DFT results

Compound, Space group, Case, measured, Method, Volume [Å³/atom]
Eu2Zn7Al, P-4m2, -, -, SevenNet-0 (machine-learned potential), 19.7
InGaS3, P61, -, -, PET-OMAD-S (machine-learned potential), 23.3
Cu3AsS4, Pmm2, -, Cu3AsS4 (Pmn21): volume 18.46 Å³/atom (diffraction), r²SCAN, 18.3
Hf3CdC2, P63/mmc, -, -, r²SCAN, 15.8
TiWRu3Co2Ni, I212121, at 2 GPa, -, BEEF-vdW, 13.0
Ga3AlAs3Sb, R3m, (0001) plane strained biaxially by -1.2%, -, PET-OMat-S+D3(BJ) (machine-learned potential), 23.9
Hf2NbVO8F2, Cm, at 4 GPa, -, MACE-MPA-0 (machine-learned potential), 13.9
HgS, P3m1, -, HgS (F-43m): volume 25.05 Å³/atom (diffraction), GGA-PBEsol, 25.5
C2H6Mg, P21/c, -, -, r2SCAN+D3(BJ), 8.3
MoTiS2Se2, P-6m2, -, -, rev-vdW-DF2, 19.6
Pb3Se2Te, P31m, -, -, GGA-PBEsol, 37.3
Cu2AlBSe4, Ama2, -, -, PET-OMat-S (machine-learned potential), 19.8